Computed values

Crystal  Symmetry  Case  Method  Theoretical band-gap energy [eV]  measured
NiS  #225  +1% biaxial strain in the (001) plane  DFT-r2SCAN  0.00  unstrained NiS (hexagonal NiAs-type, low-temperature phase, P63/mmc): band gap = 0.15 eV (single crystal, optical reflectivity)